DFT results

Within DFT-PBEsol, the MnP-type PdGe (001) surface (#62) (12.7 Å film) (remark: doubtful: it includes the strain energy of another functional's geometry) is found to have a surface energy of 1.41 J/m2.

the B27 TiSi (001) surface (4.9 Å film) was studied in DFT-PBE, where its calculated band gap equals 0.00 eV. In experiments on bulk TiSi (Pnma), the band gap is 0 eV (metallic, no gap).

P-site Ge in PAsO₄ (#62) (1 in 8) was studied in r2SCAN+D3(BJ), where its lattice constant a equals 8.393 Å, its lattice constant b equals 5.091 Å, its lattice constant c equals 7.163 Å, its mean distance from the doped site to its 4 nearest neighbours equals 1.746 Å and its change in volume per atom equals 1.988 %.

Within PBE0+D3(BJ), a (100) surface slab of ordered Sr₀.₅Ca₀.₅TiO₃ (about 8 Å thick) is found to have a calculated band gap of 4.69 eV.

A sheet of 1T-TiTe2 (P-3m1) (1 layer) was studied in optB86b-vdW (remark: doubtful: it includes the strain energy of another functional's geometry), where its formation energy equals -0.61 eV/atom.

C-site P (next to 6 Nb) in ZrNb₃C₄ (#166) (1 in 16) was studied in DFT-PBE, where its density of states within about 0.4 eV of the Fermi level equals 0.305 states/eV per atom.

Within DFT-PBE, a (100) film of Mg3ZnO4 (about 8 Å thick) is found to have an electron affinity of 2.52 eV.

A nanosheet of TaWSe₄ (#12) (2 layers) was studied in PBE+D3(BJ), where its cleavage energy equals 0.62 J/m2.

the HfTa₂O₆ (10-10) surface (#164) (12.6 Å film) was studied in RPBE (remark: doubtful: it includes the strain energy of another functional's geometry), where its surface energy equals 0.22 J/m2.

A nanosheet of SnSb₂Se₂Te₂ (#160) (1 layer) was studied in rev-vdW-DF2 (remark: doubtful), where its ionization potential equals 4.71 eV.

Within DFT-PBE, ordered Ta₀.₅Nb₀.₅N (#187) is found to have a lattice constant a of 2.976 Å, a lattice constant c of 5.602 Å, a density of 11.67 g/cm³, a mean distance to the nearest neighbour of 2.215 Å and a shortest distance between two atoms of 2.213 Å.

As substituting for Ge (site 3 of 3) in GeSi3 (P3) (1 in 9) was studied in PET-MAD-S 1.6 (machine-learned potential), where its substitution energy equals 0.08 eV.

Within DFT (r2SCAN), ordered Mg₀.₂₅Cd₀.₂₅Zn₀.₅S (#156) is found to have a calculated widest gap near the Fermi level of 2.193 eV and a calculated gap between filled and empty levels of 2.193 eV.

Within DFT-PBEsol, LiH₂OBr (#63) is found to have a density of 2.848 g/cm³, a mean distance to the nearest neighbour of 1.459 Å, a lattice constant a of 8.020 Å, a lattice constant b of 7.841 Å, a lattice constant c of 7.776 Å and a mean distance from Br to its 2 nearest neighbours of 2.284 Å. In experiments on it, a = 8.062, b = 7.994, c = 7.946 Å (powder, diffraction, on the paper's own axes). In experiments on LiH2OBr (phase not stated), the density is 2.51 g/cm³.

Within WC, In2NP (P3m1) is found to have a formation energy of 0.01 eV/atom.

Within DFT-PBE, ordered GaAs₀.₂₅P₀.₇₅ (#215) is found to have a shear modulus (Hill average) of 48.43 GPa, a Young's modulus (Hill average) of 118.8 GPa, a highest zone-centre vibration of the computed cell of 338.0 cm⁻¹, an energy of mixing from GaAs and GaP in the F-43m structure of 7.357 meV/atom, a Poisson's ratio (Hill average) of 0.226 and a Vickers hardness (empirical estimate) of 7.313 GPa.